First-principles data

formula	space group	case	theory	remark	theoretical VBM–CBM gap [eV]	lab value
HfRu$_{2}$In	Fm$\bar{3}$m, cubic	-	HSE	-	0.00	-
Li$_{2}$TiF$_{6}$	P$\bar{3}$1m, trigonal	-	HSE	-	6.78	-
wurtzite MgSe	P63mc	+2.25% uniaxial strain along [1-100], other dimensions held	r2SCAN+D3(BJ)	-	3.23	unstrained MgSe (zinc blende, F-43m): band gap 4.05 eV (300 K)
NbMnRuIr	F$\bar{4}$3m, cubic	+1% (111) biaxial strain	GGA-PBEsol	-	0.00	-
Ag$_{2}$HgBr$_{2}$I$_{2}$	P1, triclinic	-0.75% (010) biaxial strain	HSE	-	2.28	-
ordered Ga$_{0.25}$Al$_{0.75}$As$_{0.5}$Sb$_{0.5}$	P3m1, trigonal	-	r2SCAN+rVV10+SOC	-	0.00	-
Ba$_{2}$CrNbS$_{4}$O$_{2}$	I4/mmm, tetragonal	-	r²SCAN	not the ground state	0.29	-
Ta$_{4}$CN	I$\bar{4}$m2, tetragonal	-	MS0	-	0.00	-
ZrNiSb	P6$_{3}$mc, hexagonal	-	HSE	-	0.00	-
ordered Cd$_{0.75}$Hg$_{0.25}$S$_{0.25}$Te$_{0.75}$	Pm, monoclinic	6 GPa	HSE	-	1.14	-
kagome FeGe	-	+1.5% (10$\bar{1}$0) biaxial strain	DFT-LDA	-	0.00	unstrained FeGe (hexagonal kagome (CoSn type), P6/mmm): band gap 0 eV (metallic, no gap)
BaNiIn	P$\bar{6}$m2, hexagonal	-	HSEsol	-	0.00	-
ordered In$_{0.5}$Ga$_{0.5}$P$_{0.5}$As$_{0.5}$	P3m1, trigonal	-	r2SCAN+D3(BJ)	-	0.78	-
ordered CdS$_{0.4}$Te$_{0.6}$	Imm2, orthorhombic	-	MS1	-	0.63	-
Ta$_{2}$NbCN$_{2}$	Pm, monoclinic	-	MS-PBEl	-	0.00	-
ordered In$_{0.5}$Al$_{0.5}$P$_{0.125}$As$_{0.875}$	R3m, rhombohedral	-	HISS+SOC	-	1.67	-
CaLa$_{2}$TiO$_{6}$	C2/m, monoclinic	-	HSE	-	4.81	-
ordered Sn$_{0.25}$Si$_{0.75}$	Pmmn, orthorhombic	-2.25% biaxial strain in (010), no Poisson relaxation	B1WC	-	0.77	-
Mo2SiGe3	Cm	-	DFT-LDA	-	0.00	-
ordered Ta$_{0.5}$Nb$_{0.5}$CoSi	P$\bar{4}$m2, tetragonal	-	HSE	-	1.71	-
MgZnGeS$_{4}$	I$\bar{4}$, tetragonal	uniaxial strain ∥ [110]: -2.4%	DD-r2SCANH	-	4.10	-
Hf4Se3S5	P3m1	-	sX-LDA	-	1.07	-
ordered Mg$_{0.5}$Cd$_{0.5}$S	Pmmn, orthorhombic	-	WC	-	1.13	-
BiRhBr$_{6}$	C2, monoclinic	-	RS-DDH+SOC	-	2.59	-
CaPbHf$_{2}$O$_{6}$	Imm2, orthorhombic	-	HSE	-	4.49	-
α-GeSe	Pnma	+1% uniaxial strain along [010], other dimensions held	rVV10	-	0.86	unstrained GeSe (orthorhombic, Pnma): band gap 1.16 eV
Sb$_{2}$Se$_{3}$	P$\bar{3}$m1, trigonal	-	r2SCAN+D3(BJ)	-	0.28	Sb2Se3 (phase not stated): band gap 1.2 eV (direct, approximate value)
RbNa$_{2}$Sc$_{3}$Te$_{6}$	Cm, monoclinic	-	HSE12	-	1.83	-
In$_{2}$BNAs$_{2}$	P3m1, trigonal	-	HSE	-	0.00	-
RbHS	Cmcm, orthorhombic	1.5 GPa	M06-SX	-	4.40	-
Mg2PbSnS4	P2/m	-	HSE	-	1.10	-
InAlPSb	R3m	-3.6% biaxial strain in the (0001) plane, other dimensions held	r²SCAN	-	0.00	-